{"formula": "Gd9ZnGa2", "sg": "Cmmm", "xc": "HISS", "average volume per atom [Å³ per atom]": 29.5}
{"formula": "Y4Ir7Pb6", "sg": "Im-3m", "case": "+1% uniaxial strain along [001]", "xc": "HSE06", "average volume per atom [Å³ per atom]": 20.4}
{"formula": "HgMgS2", "sg": "R3m", "xc": "r²SCAN", "average volume per atom [Å³ per atom]": 24.3}
{"formula": "Ba3SnHf2O9", "sg": "P4/mmm", "case": "at 1.5 GPa", "xc": "r²SCAN", "average volume per atom [Å³ per atom]": 14.2}
{"formula": "GeSi4C", "sg": "Imm2", "case": "+0.8% uniaxial strain along [010]", "xc": "GFN1-xTB (tight binding)", "average volume per atom [Å³ per atom]": 18.6}
{"formula": "Pt2Si3", "sg": "P63/mmc", "case": "at 4 GPa", "xc": "r²SCAN", "average volume per atom [Å³ per atom]": 15.6}
{"formula": "TaNbCN", "sg": "R-3m", "case": "+2.4% uniaxial strain along [0001]", "xc": "PBEsol", "average volume per atom [Å³ per atom]": 10.9}
{"formula": "CdCN2", "sg": "R-3m", "case": "-1.6% biaxial strain in the (0001) plane", "experiment": "unstrained CdCN2 (R-3m): volume 13.10 Å³/atom (diffraction)", "xc": "vdW-DF3-opt1", "average volume per atom [Å³ per atom]": 12.9}
{"formula": "TiRuAl", "sg": "Amm2", "xc": "PET-MAD-S 1.6 (machine-learned potential)", "average volume per atom [Å³ per atom]": 15.3}
{"formula": "Ge2Sn4Se5Te", "sg": "P3m1", "xc": "N12", "average volume per atom [Å³ per atom]": 26.5}
{"formula": "Cu3Li", "sg": "Pm-3m", "xc": "HSE06", "average volume per atom [Å³ per atom]": 12.1}
{"formula": "ScInGa2N4", "sg": "P4/mmm", "xc": "PET-MAD-S 1.6 (machine-learned potential)", "average volume per atom [Å³ per atom]": 10.8}
{"formula": "Ta3FeCo7Sn", "sg": "R3m", "xc": "MACE-MPA-0 (machine-learned potential)", "average volume per atom [Å³ per atom]": 13.0}
{"formula": "Mo6MnFeAl4C4", "sg": "Cm", "xc": "r²SCAN", "remark": "doubtful", "average volume per atom [Å³ per atom]": 12.7}
{"formula": "Ta4N5", "sg": "I4/m", "case": "-3% biaxial strain in the (100) plane", "xc": "PBEsol", "average volume per atom [Å³ per atom]": 10.6}
{"formula": "TiVO4", "sg": "Pmc21", "xc": "CHGNet 0.3.0 (machine-learned potential)", "average volume per atom [Å³ per atom]": 11.6}